At the rev-vdW-DF2 level, FePd2Cu in #123 (uniaxial strain ∥ [001]: +0.75%) shows a cell volume per atom of 13.5 Å³/atom.

At the GGA-PBEsol level, cubic perovskite potassium metatantalate (shear strain of +2.4% between the [001] and [110] directions) (remark: doubtful: two programs disagree under PBEsol) shows a softest optical mode frequency at q = 0 (negative if unstable) of 42.12 cm-1.

According to LDA+SOC, chalcopyrite MgGeSb2 (under 1.5 GPa) has a softest optical mode frequency at q = 0 (negative if unstable) of 30.76 cm-1.

At the DD-r2SCANH level, SiO2 (silicon(IV) oxide) in #14 ((100)-plane biaxial strain: +1.5%) shows a calculated lowest direct band-gap energy E_dir of 10.51 eV. As measured, unstrained SiO2 (P42/mnm) has an optical gap of 8.75 eV (single crystal, 290 K, optical absorption threshold).

According to r²SCAN, Mg2YSi2 in #123 ((001)-plane biaxial strain: +0.8%) has an out-of-plane strain ε_⊥ for the (001) orientation of -0.228 %.

At the HSE level, Cd2HgS2Te in Imm2 (+3% biaxial strain in the (010) plane) (remark: without LO-TO splitting) shows a highest-frequency Γ mode without LO–TO splitting of 259 cm-1.

At the SevenNet-0 (machine-learned potential) level, CdNbAu2 in #123 shows a cell volume per atom of 18.7 Å³/atom.

According to HISS, CaYIr4 in #216 ((001)-plane biaxial strain: +2%) (remark: doubtful: the cell isn't fully relaxed; without LO-TO splitting) has a highest-frequency Γ mode without LO–TO splitting of 241 cm-1.